Task: estimate the DFT-HSE06 result for Hg2MgSe2S (Cmc2_1).
Answer: calculated smallest direct band-gap energy E_g,dir 1.28 eV

Q: What does DFT-PBEsol give for the (110) surface of Au3CuTi4 (P4mm)?
A: The surface energy is 1.77 J m⁻².

Q: What does rev-vdW-DF2 give for PtLiAsS2 (P2_1)?
A: The E_form is -0.61 eV/atom.

Task: estimate the DFT-r2SCAN result for lanthanum zirconate pyrochlore.
Answer: E_form -3.80 eV/atom
As measured, it has a formation enthalpy of -4102 kJ/mol (powder, 298 K, high-temperature oxide melt drop solution calorimetry).